Calculated properties

With PET-OMat-S (machine-learned potential), we obtain for half-Heusler LuPtBi (110) (4.6-Å-thick slab) a surface energy σ of 0.88 J/m2. With DFT (PBEsol), we obtain for a thin film exposing the (110) face of mercury(II) telluride (approximately 12 Å thick) a VBM depth below vacuum of 4.82 eV. Calculations on PbCdSeTe (11-20) in No. 160 (8.5-Å-thick slab) with r2SCAN meta-GGA yield a VBM depth below vacuum of 5.08 eV. With DFT (PBEsol), we obtain for the (0001) surface of Mo3InTe3 in P63/m (9.1 Å film) a VBM depth below vacuum of 4.52 eV. Calculations on a 2D form of diarsenic trioxide in No. 43 (number of layers: 3) with PBE+D3(BJ) yield a cleaving energy of 0.22 J/m2. Calculations on marcasite-type ruthenium diantimonide (010) (16.7-Å-thick slab) with LAK yield a calculated band-gap energy of 0.00 eV. When bulk RuSb2 (Pnnm) is measured, the band gap is 0.33 eV (electrical transport). Calculations on substitutional Li in a sheet of carbon (doped with 3.12% lithium) with r²SCAN+rVV10 (remark: doubtful) yield a VBM depth below vacuum of 3.45 eV. With DFT (PBE), we obtain for SnGeO4 (010) in No. 65 (13.3-Å-thick slab) a surface energy σ of 0.92 J/m2. Calculations on KO3Br in No. 160 with DFT-LDA yield a volume per atom of 15.2 Å³ per atom. Experiment gives it a volume of 16.95 Å³/atom (diffraction). With HSE06@PBE, we obtain for LaSO (110) in No. 64 (10.7-Å-thick slab) a VBM depth below vacuum of 4.23 eV. With DFT (PBE), we obtain for CoCuSi2 in Pmc21 a volume per atom of 12.7 Å³ per atom. Calculations on TaReSi4 (100) in No. 12 (7.9-Å-thick slab) with vdW-DF2 (remark: doubtful: it includes the strain energy of another functional's geometry) yield a surface energy σ of 1.37 J/m2.